Compound  Symmetry  Case  lab value  Functional  Remark  Result
tetragonal MgGeN$_2$ (magnesium germanium nitride)  #122  -  -  SG4  -  m$_h$* (harmonic average over directions) 0.528 m_e; isotropic shear modulus μ (Hill approximation) 77.59 GPa; E$_{Hill}$ 200.1 GPa; second-order elastic constant C$_{11}$ 248.7 GPa; second-order elastic constant C$_{12}$ 102.7 GPa
tetragonal PtSi (platinum silicide)  #129  -  PtSi (Pnma): volume 14.95 Å³/atom (diffraction)  TM  -  atomic volume 14 Å3/atom
monoclinic CdSnSiO$_5$  #15  -2.4% uniaxial strain along [001]  -  PBEsol  -  calculated band-gap energy 2.4 eV
orthorhombic La$_2$Y$_2$O$_4$TeSe  #38  +1% biaxial strain in the (001) plane  -  r2SCAN  -  static relative permittivity 31
CdHgZn2Se4  P-42m  -  -  SG4  -  atomic volume 25 Å3/atom
β′-CuZn  -  -  -  rev-vdW-DF2  -  electronic density of states near the Fermi level (within about 0.4 eV) 0.249 states/eV per atom
Ge2Si  Fm-3m  -  -  r²SCAN+rVV10  -  calculated band-gap energy 0.0 eV
rhombohedral SrTiO$_3$ (strontium titanium oxide)  #161  -  SrTiO3 (cubic perovskite, Pm-3m): band gap 3.2 eV  PBEsol+U  -  calculated band-gap energy 2.5 eV
Ti2N2S  I4/mmm  on the lattice of Hf2N2S  -  SG4  without LO-TO splitting  maximum zone-center phonon frequency (no LO-TO splitting) 503 1/cm
hexagonal BaO (barium monoxide)  #194  started as wurtzite  BaO (rock salt, Fm-3m): density 6.001 g/cm³ (296 K, X-ray density)  PBEsol  -  mass density 5.280 g/cm3; avg. NN distance r$_{NN}$ 2.592 Å; lattice parameter a 4.490 Å; lattice parameter c 5.523 Å; minimum Ba–neighbor distance d$_{min}$ 2.592 Å
tetragonal CoPd$_3$  #123  -1% biaxial strain in the (001) plane  unstrained CoPd3 (phase not stated): ordered moment 1.92 μB (for Co, neutron diffraction)  HSE06  -  electronic density of states near the Fermi level (within about 0.2 eV) 0.322 states/eV per atom; spin polarization near E$_F$ -31.69 %; largest on-site spin moment 2.501 μ_B; ΔE vs. the undeformed cell 0.381 meV/atom; avg. in-plane stress (+ = tension) -1.992 GPa
rhombohedral MgTiF$_6$ (magnesium hexafluorotitanate)  #148  -  -  revPBE0+SOC  -  calculated band-gap energy 7.7 eV
Ru2IrAg  Pmmm  -  -  PET-OMAD-S (machine-learned potential)  -  incompressibility 229 GPa
hexagonal gallium(III) phosphide  -  +3% biaxial strain in the (11-20) plane  GaP (P63mc): band gap 2.19 eV (nanostructure, film, 10 K, photoluminescence excitation)  B3LYP  -  calculated band-gap energy 2.3 eV
orthorhombic TiSiO$_4$ (titanium orthosilicate)  #30  -  -  r²SCAN+D3(BJ)-ATM  -  heat of formation -3.1 eV atom⁻¹
monoclinic Sc$_2$InGa$_2$N$_5$  #12  -  -  r2SCAN  -  mean bond length between the Ga site and its 6 nearest neighbours 2.173 Å
triclinic Al$_3$GaPAs$_2$Sb  #1  -  -  PBEsol  -  m$_h$* (harmonic average over directions) 0.208 m_e; isotropic shear modulus μ (Hill approximation) 38.41 GPa; E$_{Hill}$ 97.23 GPa; maximum phonon frequency at Γ (simulation cell) 395.0 1/cm; Ga$_4$PAs$_2$Sb–Al$_4$PAs$_2$Sb mixing energy (I-4 endmembers as reference) 2.875 meV/atom; Hill-averaged Poisson ratio 0.266
tetragonal Ga$_2$SiSe  #122  +0.5% biaxial strain in the (100) plane  -  r2SCAN  -  atomic volume 23 Å3/atom
trigonal Ti$_3$SeO$_5$  #157  -  -  r²SCAN+D3(BJ)  doubtful  effective mass of electrons 2.18 m_e
trigonal Rb$_2$KCl$_3$  #164  -  -  HLE16  -  calculated band-gap energy 7.2 eV
HfZr3GeSi  C2  -  -  PBEsol  -  heat of formation -0.8 eV atom⁻¹
A15-type V$_3$Ge  -  -2.4% uniaxial strain along [110]  unstrained V3Ge (Pm-3n): volume 13.65 Å³/atom (diffraction)  r2SCAN  -  atomic volume 13 Å3/atom
triclinic As$_3$P  #2  -  -  r²SCAN+D3(BJ)  -  average distance from As to its 3 nearest neighbors 2.433 Å
rhombohedral ScAs$_3$Se$_6$  #160  -  -  r²SCAN+D3(BJ)  -  effective mass of electrons 0.19 m_e